| Compound | Symmetry | Case | measured | Method | Result |
|---|---|---|---|---|---|
| PdSO3 | P21/m, no. 11 | - | - | the RPA on parting layers (on PBEsol's orbitals, with r²SCAN+rVV10's spacing and relaxation) | exfoliation energy in the random phase approximation 15.2 meV Å⁻² |
| Mg7MnO16 | R-3, no. 148 | - | - | harmonic phonons in HSE06 (as a correction to r²SCAN's, with PBEsol+U's Born charges) | minimum Γ-point optical mode frequency with the HSE06 hybrid functional (imaginary modes negative) 161 cm⁻¹; ω_max(Γ) (HSE06, no LO-TO splitting) 976 cm⁻¹; HSE06 frequency of the lowest cell-doubling zone-boundary mode (imaginary modes shown as negative) 126 cm⁻¹; HSE06 imaginary soft-mode frequency (most negative value, 0 if none) 0 cm⁻¹; highest HSE06 phonon frequency 976 cm⁻¹; average phonon frequency (HSE06) 418 cm⁻¹ |
| Zr6C3O2(131) | C2/m, no. 12 | - | - | r2SCAN | electron work function 2.87 eV |
| cubic perovskite TiLaO3 | - | - | - | r2SCAN | ΔHf -3.48 eV/atom |
| Ni5B2(110) | C2/c, no. 15 | NM calculation | - | RPBE | surface formation energy 2.13 J/m² |
| BiCoC3O3 | I41/amd | Pd on Co's site | - | r²SCAN+rVV10, against HSE06's band edges | donor level below the CBM 0.50 eV; depth of the defect's deepest level from the nearer band edge 0.50 eV; defect emission peak energy 1.41 eV; classical carrier capture barrier ΔEb 1.51 eV |
| GaMg2AgS4(110) | Pmn21, no. 31 | - | - | RPBE | RPBE adsorption energy of H 1.50 eV |
| SnIn2Br6 | R3, no. 146 | - | - | r²SCAN+rVV10 | ΔHf -0.86 eV/atom |
| Rh2HoGe2 | I4/mmm, no. 139 | - | - | r2SCAN | shear modulus μ 71 GPa; Young's modulus (Y) 183 GPa |
| ZrSe2S | P21/m | - | - | r²SCAN+rVV10 | ΔHf -1.33 eV/atom |
| Al2InAs3(33-1) | Cc, no. 9 | - | - | r²SCAN+rVV10 | surface formation energy 0.88 J/m² |
| Cu3Nb2Sb4 | P63/mmc, no. 194 | - | - | r2SCAN | ρ_calc 7.76 g/cm^3; energy above the convex hull of competing phases 166 meV atom⁻¹; cohesive energy 3.91 eV/atom; density of states at the Fermi energy 0.45 per eV per atom |
| Ga2Mg2Se3S2 | P-3m1, no. 164 | - | - | the study of doping limits (r²SCAN+rVV10, against HSE06's band edges) | n-type doping limit (E_CBM − EF) 0.29 eV; p-type dopability limit above the valence band edge 0.03 eV; larger of the n-type and p-type doping limits 0.29 eV |
| Cr2P | P-62m, no. 189 | - | Cr2P (Imm2): volume 12.10 Å³/atom (diffraction) | r²SCAN+rVV10 | cell volume per atom 13.0 A^3/atom |
| ZrY2N3 | P-3m1, no. 164 | - | - | r2SCAN | ρ_calc 6.33 g/cm^3; energy above the convex hull of competing phases 6 meV atom⁻¹; cohesive energy 6.68 eV/atom; density of states at the Fermi energy 0.17 per eV per atom |
| Zn16TeSe15 | Cm, no. 8 | - | - | r²SCANh | ρ_calc 5.30 g/cm^3; energy above the convex hull of competing phases 9 meV atom⁻¹ |
| Sn7Ir5 | I4mm, no. 107 | - | - | r2SCAN | cell volume per atom 19.9 A^3/atom |
| TiGeTe4 | Cmc21, no. 36 | - | - | r²SCAN+D4 | shear modulus μ 19 GPa; Young's modulus (Y) 46 GPa |
| Zn2La4O | I4/mmm, no. 139 | - | - | the RPA on formation and cohesion (on r²SCAN's orbitals) | compound formation energy from RPA total energies -0.95 eV/atom |
| ZrCoSiH | P4/nmm | - | - | r2SCAN | shear modulus μ 120 GPa; Young's modulus (Y) 292 GPa |
| Ba3GeO4 | Pmn21, no. 31 | - | - | r2SCAN | ΔHf -2.46 eV/atom |
| AlCo4Mn3(211) | Im-3m, no. 229 | - | - | r2SCAN | surface formation energy 2.67 J/m² |
| InGeTe3(0001) | R-3, no. 148 | - | - | band alignment in G0W0 (on r²SCAN's bands) | G0W0 ionization potential 6.00 eV; one-shot GW electron affinity at the most stable facet 4.92 eV |
| Rb2GeTeO6 | Imma, no. 74 | - | - | r2SCAN | magnetic moment per atom 0.00 μB per atom |
| W2Ca2SrBa3O12(121) | P1, no. 1 | - | - | r2SCAN | surface formation energy 1.16 J/m² |
| ZrTiTe4 | P2/m | - | - | r²SCAN+rVV10 | orientationally averaged coefficient of linear thermal expansion αL at 300 K from fully quasiharmonic r²SCAN calculations 19.8 10⁻⁶/K; r²SCAN fraction of the positive part of CTE(300 K) compensated by modes with γi < 0 0.00 % |
| BiInS | C2/m | - | - | HSE06 | calculated direct band gap 0.96 eV; calculated Eg^SOC 0.40 eV |
| Ti2V3C4 | C2/m | dilute As solute | - | r2SCAN | ΔH_sol(As on C site) 2.28 eV; C-site substitutional solution enthalpy of As at solute saturation 3.69 eV; As_C defect relaxation volume ΔV_rel 13.3 Å³ |
| Pd15VB8 | Cm, no. 8 | - | - | r2SCAN | cell volume per atom 12.7 A^3/atom |
| schafarzikite-type ZnSb2O4 | - | - | - | r2SCAN | ΔHf -1.48 eV/atom |
| CuNb3O8 | P21/c | (101) surface | - | HSE06, as a correction to r²SCAN+rVV10 | ionization energy (HSE06) 6.52 eV; E_vac − EC (HSE06) 4.77 eV |
| Ba3Sb2O | Pbam, no. 55 | - | - | r²SCAN+rVV10 | shear modulus μ 22 GPa; Young's modulus (Y) 54 GPa |